{"formula": "Ca2SF2", "sg": "P-3m1", "xc": "r²SCAN+rVV10", "volume [Å³ per atom]": 17.1}
{"formula": "Ta4GaC3", "sg": "P6_3/mmc", "xc": "r²SCAN", "volume [Å³ per atom]": 12.7}
{"formula": "SrTa2Ir2", "sg": "I4/mmm", "xc": "r²SCAN", "volume [Å³ per atom]": 21.3}
{"formula": "Li2AlF5", "sg": "Cmcm", "xc": "r²SCAN", "volume [Å³ per atom]": 10.7}
{"formula": "Ti2AlN", "sg": "P63/mmc", "xc": "r²SCAN", "volume [Å³ per atom]": 13.1}
{"formula": "Ti3Ge2", "sg": "P4/mbm", "xc": "r²SCAN", "volume [Å³ per atom]": 16.0}
{"formula": "Ba7Bi3O2", "sg": "I4/mmm", "xc": "r²SCAN", "volume [Å³ per atom]": 35.6}
{"formula": "FeSn2", "sg": "I4/mcm", "experimental value": "volume = 18.97 Å³/atom (diffraction)", "xc": "r²SCAN", "volume [Å³ per atom]": 19.2}
{"formula": "MgCoSi2", "sg": "Cmcm", "xc": "r²SCAN", "volume [Å³ per atom]": 13.6}
{"formula": "fcc Th", "experimental value": "volume = 32.86 Å³/atom (diffraction)", "xc": "r²SCAN", "volume [Å³ per atom]": 32.0}
{"formula": "Sr2LuBiO6", "sg": "P21/c", "xc": "r²SCAN", "volume [Å³ per atom]": 14.5}
{"formula": "wurtzite AlN", "sg": "P63mc", "experimental value": "volume = 10.43 Å³/atom (diffraction)", "xc": "r²SCAN", "volume [Å³ per atom]": 10.4}
{"formula": "Fe7Al", "sg": "I4/mmm", "xc": "r²SCAN", "volume [Å³ per atom]": 11.9}
{"formula": "Ba3ZnNb2O9", "sg": "P-3m1", "xc": "r²SCAN", "volume [Å³ per atom]": 13.8}
{"formula": "La3AsO6", "sg": "Cmc2_1", "xc": "r²SCAN", "volume [Å³ per atom]": 17.0}
{"formula": "Cu4Al", "sg": "P2_13", "xc": "r²SCAN", "volume [Å³ per atom]": 12.2}
{"formula": "rhombohedral Sb2Te3", "sg": "R-3m", "experimental value": "volume = 31.24 Å³/atom (diffraction)", "xc": "r²SCAN", "volume [Å³ per atom]": 34.2}
{"formula": "Co7NiSi16", "sg": "Fm-3m", "xc": "r²SCAN", "volume [Å³ per atom]": 12.5}
{"formula": "MnFe2Co3", "sg": "P4/mmm", "xc": "r²SCAN", "volume [Å³ per atom]": 11.5}
{"formula": "Ca3AlSi3", "sg": "Imm2", "xc": "r²SCAN", "volume [Å³ per atom]": 23.2}
{"formula": "Ca3GaAs3", "sg": "Pnma", "xc": "r²SCAN", "volume [Å³ per atom]": 24.6}
{"formula": "beta-FeSi2", "experimental value": "volume = 12.54 Å³/atom (diffraction)", "xc": "r²SCAN", "volume [Å³ per atom]": 12.2}
{"formula": "Li", "sg": "Im-3m", "experimental value": "volume = 21.63 Å³/atom (293 K, diffraction)", "xc": "r²SCAN", "volume [Å³ per atom]": 21.0}
{"formula": "SrSc2Te4", "sg": "Pnma", "xc": "r²SCAN", "volume [Å³ per atom]": 31.2}